DFT results

HSE06@PBE gives PbHgS$_2$ (R3m, No. 160) a calculated band gap of 1.4 eV.
PBE gives LaPdIn (P-62m, No. 189) a density of states within about 0.2 eV of the Fermi level of 0.810 states/eV per atom.
PBE predicts that low quartz (SiO$_2$) (ε_[0001] = -1.2%, uniaxial) has a lattice constant a of 5.036 Å, a lattice constant c of 5.452 Å, a density of 2.500 g/cm³, a mean distance to the nearest neighbour of 1.625 Å, a shortest distance from Si to its first shell of neighbours of 1.625 Å and a longest distance from Si to its first shell of neighbours of 1.628 Å. Experiment gives unstrained SiO2 (quartz, P3121) a = 4.913, c = 5.405 Å (298 K). Experiment gives unstrained SiO2 (α-quartz, P3121) a density of 2.6 g/cm³ (single crystal).
LAK predicts that CdTe has a calculated smallest direct gap of 1.119 eV. In the lab, CdTe (F-43m) shows a band gap of 1.4 eV (zincblende).
PET-OMAD-S (machine-learned potential) gives ZrO2 (P42/nmc) (-1% biaxial strain in the (110) plane) a volume of 11 Å³ per atom. In the lab, unstrained ZrO2 (P42/nmc) shows a volume of 11.13 Å³/atom (diffraction).
r²SCAN predicts that an isolated sheet of HfZrSnS$_6$ has an ionization potential of 7.0 eV.
PBEsol gives NaH$_2$As$_3$O$_9$ (P-1, No. 2) (-1% biaxial strain parallel to (001)) a mean electron effective mass of 0.50 electron masses.
PBE+D3(BJ) predicts that monoclinic InSe (C2/m, No. 12) has a volume of 26 Å³ per atom.
SevenNet-l3i5 (machine-learned potential) gives GeTiO$_4$ (Pmn2$_1$, No. 31) a volume of 10 Å³ per atom.
PBEsol gives VFeB (P-62m) a formation energy of -0.6 eV per atom.
PBEsol predicts that HfTa$_2$NbC$_4$ (I4/mmm, No. 139) (+2.25% biaxial strain parallel to (110)) has a volume of 12 Å³ per atom.
PBE+D3(BJ) predicts that WSSe (Pm, No. 6) (-1.2% biaxial strain parallel to (001)) has a lowest optical phonon at the zone centre (negative if imaginary) of 27.85 cm⁻¹.
PET-OMAD-S (machine-learned potential) gives Li6PAs (P4/mmm) a volume of 14 Å³ per atom.
SevenNet-l3i5 (machine-learned potential) gives WMoO$_6$ (Pmm2, No. 25) a lowest optical phonon at the zone centre (negative if imaginary) of -179.3 cm⁻¹.
PBE gives Ge2ZrTiO6 (Pmm2) a mean electron effective mass of 0.45 electron masses.
PBEsol gives Mn$_3$InC (Pm-3m, No. 221) (spin-unpolarized) a lattice constant a of 3.833 Å, a density of 8.602 g/cm³ and a mean distance to the nearest neighbour of 2.075 Å. In experiments on Mn3InC (Pm-3m), a = 3.997 Å (room-temperature powder XRD).
PBEsol gives a sheet of NbMo2ReS8 (in-plane εxx = εyy = +2%) an electron affinity of 4.7 eV.
PBE+U gives Cs$_2$RbNiF$_5$ (P4/mbm, No. 127) a volume of 23 Å³ per atom.
MACE-MPA-0 (machine-learned potential) gives V (Im-3m) a shear modulus (Hill average) of 20.27 GPa, a Young's modulus (Hill average) of 58.68 GPa, an elastic constant C11 of 270.5 GPa, an elastic constant C12 of 142.4 GPa, an elastic constant C44 of 6.93 GPa and a Poisson's ratio (Hill average) of 0.447. When it is measured, the shear modulus is 46.7 GPa (A2), the Young's modulus is 125 GPa, the C11 is 227.9 GPa (single crystal, 293 K, ultrasonic), the C12 is 119 GPa (single crystal, 300 K), the C44 is 43 GPa (bcc) and the Poisson's ratio is 0.365 (isotropic).
PBE gives Hf$_2$SiGe (Pmmm, No. 47) (remark: doubtful) a mean Fermi velocity of 4.397 10⁵ m/s.
LAK predicts that ScInN2 (P4/mmm) has a formation energy of -1.0 eV per atom.
PET-MAD-S 1.6 (machine-learned potential) gives ZnGeN2 (R3m) (remark: without LO-TO splitting) a highest zone-center phonon frequency of 800 cm⁻¹. When ZnGeN2 (Pna21) is measured, the highest zone-centre phonon is 785.9 cm⁻¹ (single crystal, polarized micro-Raman).
MACE-MPA-0 (machine-learned potential) gives Zn$_2$GaAl$_3$O$_8$ (R-3m, No. 166) an elastic constant C44 of 76.59 GPa, a Poisson's ratio (Hill average) of 0.289, a longitudinal speed of sound in a polycrystal of 7.935 km/s, a transverse speed of sound in a polycrystal of 4.322 km/s and an elastic Debye temperature of 665.5 K.
rVV10 gives HfGeTi2O8 (Pmm2) (-3% biaxial strain in the (001) plane) a mean electron effective mass of 0.59 electron masses.
PBEsol gives Cd3In2GeO8 (Cm) (remark: doubtful: the gap is so narrow that the bands may be inverted) a hole mass (harmonic mean over directions) of 3.949 m_e.
PET-MAD-S 1.6 (machine-learned potential) predicts that InGaN$_2$ (Cm, No. 8) (ε_[001] = -4.5%, uniaxial) has an energy relative to the unstrained cell of 17.32 meV/atom and a uniaxial stress, positive in tension of -9.022 GPa.
PBE predicts that Ba$_2$ScTaO$_6$ (Amm2, No. 38) (ε_[010] = -0.5%, uniaxial) has a lattice constant a of 8.407 Å, a lattice constant b of 5.847 Å, a lattice constant c of 5.890 Å, a density of 6.843 g/cm³, a mean distance to the nearest neighbour of 2.166 Å and a shortest distance from O to its first shell of neighbours of 1.962 Å.
PBE+U gives KLi$_3$Fe$_4$F$_{12}$ (Pm, No. 6) a lattice constant a of 5.471 Å, a lattice constant b of 8.078 Å, a lattice constant c of 5.590 Å and a β of the conventional cell of 90.90 °.
GLLB-SC predicts that InGa$_2$P$_3$ (P3m1, No. 156) (+1% biaxial strain parallel to (0001)) has a hole mass (harmonic mean over directions) of 0.242 m_e.
PBE predicts that GaB$_2$N$_2$Sb (P3m1, No. 156) has a density of states within about 0.2 eV of the Fermi level of 0.161 states/eV per atom.
PET-OMat-S (machine-learned potential) predicts that MoReTe4 (P-6m2) (remark: doubtful: it includes the strain energy of another functional's geometry) has a formation energy of 0.0 eV per atom.
PET-MAD-S 1.6 (machine-learned potential) predicts that Tl$_3$ClBr$_2$ (P-6m2, No. 187) (-2.4% biaxial strain parallel to (0001)) has a lowest optical phonon at the zone centre (negative if imaginary) of 26.93 cm⁻¹.